{"compound": "Sn₃GeO₈", "space_group": "Immm", "method": "GGA-PBE", "theoretical Eg [eV]": 0.7}
{"compound": "SrS₂ (strontium disulfide)", "space_group": "I4/mmm", "experiment": "SrS2 (C2/c): band gap 2.47 eV (nanostructure, diffuse reflectance)", "method": "HSE", "theoretical Eg [eV]": 2.6}
{"compound": "ZrGeO₄ (zirconium germanate)", "space_group": "I4̄m2", "method": "GW (G0W0@PBE)", "theoretical Eg [eV]": 4.9}
{"compound": "Hf₂InCsO₆", "space_group": "P4/mmm", "system": "under an applied pressure of 6 GPa", "method": "HSE06@PBE", "theoretical Eg [eV]": 1.4}
{"compound": "GeTiO₄", "space_group": "Cmmm", "method": "GW (G0W0@PBE)", "theoretical Eg [eV]": 2.9}
{"compound": "AlFeBi₂S₆", "space_group": "R3", "method": "rSCAN", "theoretical Eg [eV]": 0.4}
{"compound": "CsSrBr3", "space_group": "Pnma", "system": "+3% biaxial strain in the (001) plane", "method": "PBE0@PBE", "theoretical Eg [eV]": 6.3}
{"compound": "1T-HfS2", "space_group": "P-3m1", "experiment": "band gap 1.96 eV (n-type)", "method": "HSE", "theoretical Eg [eV]": 1.6}
{"compound": "Al₂PtTa", "space_group": "Pmc2₁", "system": "+2% [001] uniaxial strain, lateral dimensions fixed", "method": "GGA-PBEsol", "theoretical Eg [eV]": 0.0}
{"compound": "tetragonal K2SnCl6", "space_group": "P4/mnc", "system": "-3% uniaxial strain along [001]", "method": "rSCAN", "theoretical Eg [eV]": 3.1}
{"compound": "In₂SeS", "system": "free-standing 2D crystal", "method": "PBE+D3(BJ)", "theoretical Eg [eV]": 1.8}
{"compound": "Sn₂Pb₂S₃Se", "space_group": "Pm", "system": "[010]–[100] shear strain: +1.5%", "method": "HSE", "remark": "doubtful: the step to a band edge, which was taken from another method's bands, may not hold here", "theoretical Eg [eV]": 0.0}
{"compound": "MgZnO2", "space_group": "Cm", "system": "-0.75% uniaxial strain along [100]", "experiment": "MgZnO2 (alloy, P63mc): band gap 4.5 eV (film)", "method": "PBE0@PBE", "theoretical Eg [eV]": 4.3}
{"compound": "Al₂LuScO₆", "space_group": "P3̄m1", "method": "HSE", "theoretical Eg [eV]": 5.7}
{"compound": "YCl3", "space_group": "P63/m", "system": "at 1 GPa", "method": "vdW-DF-C09", "theoretical Eg [eV]": 4.0}
{"compound": "half-Heusler LiMgP", "space_group": "F-43m", "system": "+1% uniaxial strain along [110], other dimensions held", "experiment": "unstrained LiMgP (F-43m): optical gap 2.43 eV (taken as a direct gap, at an unstated temperature)", "method": "HSE06@PBE", "theoretical Eg [eV]": 2.2}
{"compound": "AlBaGeH", "space_group": "P3m1", "method": "PBE0@PBE", "theoretical Eg [eV]": 1.7}
{"compound": "Sn₂Ge₂Se₃Te", "space_group": "Pm", "system": "[010]–[001] shear strain: +1.12%", "method": "GW (G0W0@PBE)", "theoretical Eg [eV]": 0.8}
{"compound": "AlGaIn₂O₆", "space_group": "Cm", "system": "biaxially strained by +2% in the (001) plane, cell otherwise fixed", "method": "PBE0@PBE", "theoretical Eg [eV]": 3.6}
{"compound": "TiZr₂NbO₈", "space_group": "P4̄m2", "method": "GGA-PBEsol", "theoretical Eg [eV]": 0.0}
{"compound": "Al₃GaIn₂P₂N₄", "space_group": "P1", "system": "biaxially strained by +3.6% in the (001) plane, cell otherwise fixed", "method": "GLLB-SC", "theoretical Eg [eV]": 2.0}
{"compound": "Sr2AlTaO6", "space_group": "P4/mmm", "method": "HSE06@PBE", "theoretical Eg [eV]": 3.0}
{"compound": "Na₂K₂OCl₂", "space_group": "I4/mmm", "system": "at the lattice parameters of K₂Na₂OBr₂", "method": "GGA-PBE", "theoretical Eg [eV]": 1.1}
{"compound": "AgLi₂", "space_group": "P6/mmm", "system": "at the lattice parameters of Li₂Pt", "method": "GGA-PBEsol", "theoretical Eg [eV]": 0.0}
{"compound": "AgCuCl2", "space_group": "P-4m2", "method": "HSE", "theoretical Eg [eV]": 2.3}
{"compound": "W₂SSe₃", "space_group": "P3m1", "method": "LDA (VWN)", "theoretical Eg [eV]": 0.8}
{"compound": "defect chalcopyrite zinc thiogallate", "method": "GGA-PBE", "theoretical Eg [eV]": 2.2}
{"compound": "KMgLaTeO6", "space_group": "F-43m", "method": "PBE0@PBE", "theoretical Eg [eV]": 4.8}
{"compound": "YLuO₃", "space_group": "P3m1", "system": "under an applied pressure of 10 GPa", "method": "PW91", "remark": "doubtful", "theoretical Eg [eV]": 4.3}
{"compound": "Cd2As2O7", "space_group": "C2/m", "system": "on the lattice of Zn2As2O7", "method": "HSE06@PBE", "theoretical Eg [eV]": 3.8}
{"compound": "Fe₃Co", "space_group": "P4/mmm", "system": "+0.75% isotropic strain within the (001) plane", "method": "GGA-PBEsol", "theoretical Eg [eV]": 0.0}
{"compound": "Al₈YCa", "space_group": "Cmmm", "system": "+2.4% [010] uniaxial strain, lateral dimensions fixed", "method": "GGA-PBE", "theoretical Eg [eV]": 0.0}